Calculated properties

compound  symmetry  case  observed  method  remark  result
Cu$_2$LaSi$_2$  No. 139  (100) surface, film 4.1 angstroms in thickness  -  PBEsol  -  density of states within about 0.2 eV of the Fermi level 0.426 states/eV per atom
LaO$_8$Ta$_2$Y  No. 3  neutral point defect Y$_{Ta}$ (site 2 of 2), 24-atom supercell, elemental reference states  -  SevenNet-0 (machine-learned potential)  -  defect formation energy 3.95 eV
cubic GeTe  Fm-3m  (100) surface, 6.0 Å film  -  r2SCAN  doubtful: it includes the strain energy of another functional's geometry  surface energy 0.11 J/m²
BN  No. 42  2D slab, 4 monolayers  BN (hexagonal layered, P63/mmc): smallest direct gap 6.36 eV (film, 300 K, photocurrent excitation spectroscopy)  HSE06  -  computed smallest direct gap 5.432 eV
SbSn  No. 123  (100) surface, film 15.5 angstroms in thickness  -  PW91  -  density of states within about 0.2 eV of the Fermi level 0.534 states/eV per atom
B$_2$CoFe  No. 119  (100) surface, film 4.4 angstroms in thickness  -  r2SCAN  -  density of states within about 0.2 eV of the Fermi level 0.590 states/eV per atom; spin polarisation near the Fermi level -28.05 %; largest spin moment on one atom 2.355 μB
C$_5$Ge$_3$Si$_7$Sn  No. 8  -  -  LDA  -  volume 14.0 Å³ per atom
CrB-type CaSi  -  (001) surface, film 9.7 angstroms in thickness  -  PBEsol  -  surface energy 0.90 J/m²
In$_5$N$_2$P$_3$  No. 44  (100) surface, film 3.9 angstroms in thickness  -  PBE  -  ionization potential 5.46 eV
BGaN$_2$  No. 156  (11-20) surface, film 4.3 angstroms in thickness  -  vdW-DF-cx  -  ionization potential 5.18 eV
ordered GeSe$_{0.75}$S$_{0.25}$  -  2D slab  -  HSE06  -  electron affinity 3.05 eV
BiGa$_4$Sb$_3$  No. 25  -  -  r2SCAN  -  volume 29.6 Å³ per atom
GeSSe  No. 164  neutral point defect S$_{Ge}$ (next to 6 Se), 54-site supercell  -  r2SCAN  -  density of states within about 0.4 eV of the Fermi level 0.140 states/eV per atom
NiAs-type CrSb  -  (11-20) surface, film 6.0 angstroms in thickness  -  LDA  -  work function 4.50 eV
Hf$_2$ReZn  No. 225  (110) surface, film 6.9 angstroms in thickness  -  PBEsol  -  computed band gap 0.00 eV
Ag$_3$Zn  No. 44  -  -  PET-MAD-S 1.6 (machine-learned potential)  -  volume 16.6 Å³ per atom
ordered CsNaTe$_{0.5}$S$_{0.5}$  No. 99  point defect As$_{S}$, site fraction 1/4  -  PBE+D3(BJ)  -  net spin moment of the cell 0.999 μB; largest spin moment on one atom 0.316 μB
ordered Mg$_2$Sn$_{0.5}$Ge$_{0.5}$O$_2$Se$_2$  No. 8  -  -  PBE  doubtful: it includes the strain energy of another functional's geometry  energy of mixing from Mg2GeO2Se2 and Mg2SnO2Se2 in the Cm structure -17.52 meV/atom
arsenopyrite AsFeS  -  (100) surface, film 15.6 angstroms in thickness  -  PBEsol  doubtful: it includes the strain energy of another functional's geometry  surface energy 1.54 J/m²
B$_2$CoFe$_3$  No. 42  point defect Mn$_{Fe}$ (next to 4 B, 3 Co and 8 Fe), +1.6% equibiaxial strain parallel to (010), a {110} plane of the underlying tetragonal lattice, Mn doping level 16.7%  -  RPBE  -  density of states within about 0.4 eV of the Fermi level 0.787 states/eV per atom; spin polarisation near the Fermi level -3.64 %; net spin moment of the cell 11.97 μB; largest spin moment on one atom 1.899 μB
Cu$_5$Pd  No. 12  (100) surface, film 19.0 angstroms in thickness  -  PBEsol  doubtful: it includes the strain energy of another functional's geometry  surface energy 1.75 J/m²
AlHf$_3$N  No. 63  (110) surface, film 6.3 angstroms in thickness  -  RPBE  doubtful: it includes the strain energy of another functional's geometry  surface energy 2.13 J/m²
KP$_2$  No. 227  -  -  r2SCAN  doubtful  density of states within about 0.4 eV of the Fermi level 0.575 states/eV per atom
Li3Cl2I  I4/mmm  (100) surface, 9.7 Å film  -  HSE06  doubtful: the cell's symmetry or starting geometry may have kept it from a lower structure  ionization potential 5.62 eV